First-principles data

crystal, symmetry, system, method, volume [Å³/atom], experiment
Ir2HfIn, I4/mmm, -, r²SCAN, 17, -
In3 Mg3 Y2, "Pmmm, no. 47", -, r2SCAN+rVV10, 24, -
Ta2V2C3, C2/m, -, r²SCAN, 11, -
In31 Pt1 Se32 Te16, "Cm, no. 8", -, r2SCAN+rVV10, 34, -
Cu19 Sn16, "P1, no. 1", -, r²SCAN, 18, -
face-centered cubic Zr, -, -, r²SCAN, 23, Zr (Im-3m): volume = 23.72 Å³/atom (diffraction)
Ir5 Nb3, "Amm2, no. 38", -, r²SCAN, 15, -
Ag8Al8SeS15, C2, -, r²SCAN, 21, -
Ni1 Zn4 Zr1, "Pmma, no. 51", -, r²SCAN, 15, -
Co3Pd5, Cmmm, -, r²SCAN, 14, -
C54 P1 Ti26 Zr27, "P-1, no. 2", treated as non-magnetic, r²SCAN, 12, -
Ca2 K2 O7 Si2, "C2/m, no. 12", -, r2SCAN+rVV10, 14, -
Gd1 Na1 O4 Ti1, "Pbcm, no. 57", -, r2SCAN+U, 13, -
ordered Cd0.5Zn0.5Sb, "P212121, no. 19", -, r²SCAN, 27, -
Pa1 Sc1 Tc2, "Fm-3m, no. 225", -, r2SCAN+rVV10, 18, -
Ag7 Cr8 Hf8 Pb1 S32, "Fmm2, no. 42", -, r²SCAN, 21, -